BaZrPbO5 in C2/c, -0.5% biaxial strain in the (100) plane; DFT-PBEsol; mean atomic volume 16.4 Å3/atom
AsGd3O7 in C222_1; DFT-PBEsol; mean atomic volume 12.8 Å3/atom
infinite-layer NiO2Y; optPBE-vdW; mean atomic volume 11.7 Å3/atom
stannite Cu2HgGeS4 in I-42m; MACE-MPA-0+D3(BJ) (machine-learned potential); mean atomic volume 19.7 Å3/atom; vs experimental value: volume = 19.84 Å³/atom (diffraction)
S in P3221, +1.5% biaxial strain in the (11-20) plane; rev-vdW-DF2 (remark: doubtful: it relaxed to a cell whose proportions differ from the given one's by over 8%); mean atomic volume 24.2 Å3/atom; vs experimental value: unstrained S (Fddd): volume = 25.76 Å³/atom (298 K, diffraction)
CH2ClI in Pna2_1, -1% biaxial strain in the (001) plane; PET-OMat-S+D3(BJ) (machine-learned potential); mean atomic volume 19.1 Å3/atom; vs experimental value: unstrained CH2ClI (Pna21): volume = 20.71 Å³/atom (180 K, diffraction)
Au3Ta in Pmmn; DFT-PBEsol; mean atomic volume 16.9 Å3/atom
Ge3N8Si3 in R3; PET-MAD-S 1.6 (machine-learned potential); mean atomic volume 10.4 Å3/atom
GeHf3N in Cmcm, +1.6% biaxial strain in the (100) plane; DFT-r2SCAN; mean atomic volume 16.3 Å3/atom
BaPbZn2O2S2 in P3m1; r2SCAN+rVV10; mean atomic volume 20.1 Å3/atom
CuPd2Sn in P4/mmm; DFT-PBEsol; mean atomic volume 15.1 Å3/atom
CI4 in I-42m, +1.6% uniaxial strain along [110]; rev-vdW-DF2; mean atomic volume 36.3 Å3/atom
Zr2WSi2 in P4/mbm, +1.6% biaxial strain in the (001) plane; DFT-PBEsol; mean atomic volume 17.0 Å3/atom
9R-SZn in R3m; DFT-r2SCAN; mean atomic volume 19.6 Å3/atom; vs experimental value: SZn (P63mc): volume = 19.81 Å³/atom (diffraction)
γ-NOTa, +0.8% biaxial strain in the (100) plane; DFT-PBEsol; mean atomic volume 13.5 Å3/atom; vs experimental value: unstrained NOTa (C2/m): volume = 13.51 Å³/atom (diffraction)
Au2CdS4Sn in I-42m; DFT-HSE06; mean atomic volume 24.2 Å3/atom
AuScO2 in R-3m; DFT-PBEsol; mean atomic volume 13.5 Å3/atom
CaPdMn in Imma; SevenNet-0 (machine-learned potential) (remark: not the ground state); mean atomic volume 19.9 Å3/atom
Ruddlesden-Popper Ba2ZrO4 in I4/mmm, +2% uniaxial strain along [001]; DFT-PBEsol; mean atomic volume 16.8 Å3/atom; vs experimental value: unstrained Ba2ZrO4 (I4/mmm): volume = 17.16 Å³/atom (diffraction)
Pd8Ga6SnGe in R3; DFT-PBEsol; mean atomic volume 15.1 Å3/atom
USbS in I4/mmm; N12; mean atomic volume 22.2 Å3/atom
Al4Ni in P3_121; DFT-PBEsol; mean atomic volume 15.6 Å3/atom
CaSe2Y in R-3m; PET-MAD-S 1.6 (machine-learned potential); mean atomic volume 24.8 Å3/atom
BaBiCuSeTe2 in Cmc2_1; DFT-r2SCAN; mean atomic volume 30.9 Å3/atom